Simulation summary

| crystal | symmetry | case | measured | method | result |
|---|---|---|---|---|---|
| MoAsP | Cmc2₁, no. 36 | - | - | PBEsol, at 300 K with vibrations | volume at 300 K with vibrations by PBEsol 15.55 Å³ per atom |
| orthorhombic SiP2 | Pnma | temperature: 300, bands: hse06, carriers: holes, doping: 19 | - | perturbation theory (r2SCAN) | electronic permittivity, as AMSET was given it 7.8 |
| Na₂BaNiSi₃ | Cmcm, no. 63 | - | - | r2SCAN+rVV10, from the Fermi surface | mean plasma frequency 3.06 eV |
| CuThCl | P-3m1, no. 164 | - | - | optB86b-vdW | formation energy -1.0 eV/atom |
| B2 ScZn | - | - | - | r2SCAN | magnetic moment 0.0 μB/atom |
| PbTaSe₂ | P-6m2, no. 187 | - | - | PBEsol | ratio of the highest to the lowest resistivity by direction 2.90; phonon-limited resistivity at 300 K along the best direction 31.73 μΩ cm; resistivity at 300 K of a square wire 8 nm wide 43.7 μΩ cm |
| K₄Al₃Si₃O₁₂Cl sodalite | - | - | - | r2SCAN | density 2.28 g/cm³; energy above competing phases 3 meV/atom; cohesive energy 5.72 eV/atom |
| KNa₂Bi₃ | Pmmm, no. 47 | - | - | r2SCAN+rVV10 | width of the clear window above the lowest plasmon 0.14 eV; width of the hyperbolic range of photon energy 2.18 eV; chroma C* 1; lightness L* 84; redness a* 0.00; yellowness b* 0.00 |
| pyrochlore yttrium dititanate | - | - | formation enthalpy -3870 kJ/mol (powder, 298.15 K, oxide melt solution calorimetry) | r2SCAN | formation energy -3.6 eV/atom |
| 2H-gallium phosphide | - | - | - | r2SCAN | magnetic moment 0.0 μB/atom |
| In₆MoO₁₂ | R-3, no. 148 | temperature: 300 | - | Boltzmann equation in PET-MAD, on a structure that the potential relaxed and DFT didn't | share of the lattice thermal conductivity that is tunnelling between modes at 300 K by the Boltzmann equation in a learned potential 40 %; share of the heat-carrying phonons' scattering that is by four-phonon collisions at 300 K by the Boltzmann equation in a learned potential 8 %; free path beyond which half of the heat is carried at 300 K by the Boltzmann equation in a learned potential 6.9 nm |
| HfCoSn | P-62m, no. 189 | - | - | r2SCAN | density 11.44 g/cm³; energy above competing phases 13 meV/atom; cohesive energy 5.16 eV/atom; states at Fermi level 0.21 per eV per atom |
| Na₃Ag₃Sb₂ | R-3m, no. 166 | gap: HSE06, wavelength: 589, thickness: 500 | - | PBE with independent particles and HSE06's gap | electronic permittivity by independent particles 15.24 |
| PdIn₂Sn₂ | P4bm, no. 100 | - | - | r2SCAN | density 7.88 g/cm³; energy above competing phases 82 meV/atom; cohesive energy 3.30 eV/atom; states at Fermi level 0.47 per eV per atom |
| tin(II) iodide | P-3m1, no. 164 | - | - | r2SCAN | hole mass in the heaviest direction 1.01 mₑ; holes' distance to the next band at their edge 1.42 eV; electrons' least distance to the next band, among the states near their edge 0.64 eV; holes' least distance to the next band, among the states near their edge 1.30 eV; mean electron mass within the layers in r2SCAN 0.27 mₑ |
| gallium oxychloride | Pca2₁, no. 29 | - | - | r2SCAN+rVV10 | magnetic moment 0.0 μB/atom |
| ordered AgIn₀.₅Ga₀.₅Se₂ | I-4, no. 82 | - | - | HSE06 | volume 27 Å³/atom |
| SrRhHgH | P-6m2 | - | - | PBEsol | volume 18 Å³/atom |
| ZrTi2S6 | C2/m | - | - | r2SCAN+rVV10 | formation energy -1.6 eV/atom |
| MgBeBr₄ | C2/m, no. 12 | - | - | HSE06 | theoretical band gap 5.4 eV |
| Ca₆SiN₂Se | P4/mmm, no. 123 | - | - | HSE06 | magnetic moment 0.0 μB/atom |
| LiZnAs | Pnma | - | - | HSE06+D3 | volume 16 Å³/atom |
| Li₃CrO₂F₂ | R-3m, no. 166 | - | - | r2SCAN+U | volume 8 Å³/atom |
| tin triphosphide | R-3m, no. 166 | - | - | r2SCAN, for the best-conducting or the mean polarisation | photon energy at which transitions between bands give an ε2 of 1 for the best-conducting or the mean polarisation 0.33 eV |